Computed values

formula	space group	system	theory	computed E$_{gap}$ [eV]	experiment
monoclinic Li$_{2}$ScBiS$_{4}$ (lithium scandium bismuth sulfide)	C2/m	-	HSE	2.5	-
WMoS2Se2	P3m1	+2% uniaxial strain along [11-20], other dimensions held	PBE+D3(BJ)	0.0	WMoS2Se2 (alloy, P63/mmc): optical gap 1.74 eV (nanostructure, UV-Vis absorbance)
α2-AlTi$_{3}$	-	under +2.4% shear between [0001] and [1$\bar{1}$00]	r²SCAN	0.0	unstrained AlTi3 (P63/mmc): band gap 0 eV (metallic, no gap)
minrecordite (ZnCaC$_{2}$O$_{6}$)	-	-	r²SCAN	4.7	-
hexagonal TiReGe (titanium rhenium germanide)	P$\bar{6}$2m	-	WC	0.0	-
orthorhombic GeHf$_{3}$O$_{8}$	Pmmm	-	PBE+U	1.4	-
monoclinic Cu$_{2}$PbO$_{2}$ (copper lead oxide)	C2/c	-	GGA-PBE	0.7	band gap 1.7 eV (powder, optical measurement)
zinc-blende Si$_{0.5}$Ge$_{0.5}$	F$\bar{4}$3m	under +5.4% shear between [110] and [001]	GW (G₀W₀@PBE)	0.6	Si0.5Ge0.5 (alloy, amorphous): optical gap 1.43 eV (film, hydrogenated a-Si,Ge:H, about 50 at.% Ge, magnetron sputtered, Tauc plot)
hexagonal ordered Ru$_{2}$Ge$_{0.5}$Sn$_{0.5}$	P$\bar{6}$m2	with the lattice vectors of Pt$_{4}$GeSn	GGA-PBEsol	0.0	-
Se	P21/c	-	PBE0@PBE	2.7	band gap 1.74 eV (β)
trigonal ordered Cd$_{0.5}$Zn$_{0.5}$S	P3m1	-	HSE06@PBE	2.3	-
TaSbO5	Cmcm	-	PBE0@PBE	4.6	-